First-principles data

wurtzite MgTe, ε_biax = +1% in the (0001) plane; DFT-PBE (remark: without LO-TO splitting); top optical phonon: 250 cm⁻¹
CoCu in P6_3/mmc, #194; DFT-PBE (remark: without LO-TO splitting); top optical phonon: 259 cm⁻¹
Cu2O in Pn-3m, #224, uniaxial [111] strain of +3%; DFT-PBE (remark: without LO-TO splitting); top optical phonon: 617 cm⁻¹ [experimental value: unstrained Cu2O (cuprite, Pn-3m): highest zone-centre phonon = 605 cm⁻¹ (single crystal, infrared reflectance with Kramers-Kronig transformation)]
Sb2Se2Te in R-3m, #166, ε_biax = +2% in the (0001) plane; r2SCAN+rVV10 (remark: without LO-TO splitting); top optical phonon: 186 cm⁻¹